First-principles data

With r²SCAN+rVV10, we obtain for SrTeS3 in P212121 a VB1–VB2 splitting of 0.22 eV. Calculations on K1 Nb1 O8 P2 in C2/c with r2SCAN meta-GGA yield a cell volume per atom of 14.2 Å³ per atom. When K1 Nb1 O8 P2 (P21/c) is measured, the volume is 14.96 Å³/atom (diffraction). With r2SCAN meta-GGA, we obtain for the Rh-In-Sn compound Rh5In4Sn in P4/mmm an average net Bader charge per Rh atom of -0.69 e, an average net Bader charge per In atom of 0.68 e and an average net Bader charge per Sn atom of 0.73 e. Calculations on the Mg-Ag-Zn compound MgAg3Zn2 in P4/mmm with r2SCAN meta-GGA yield a D(E_F) of 0.25 per eV per atom.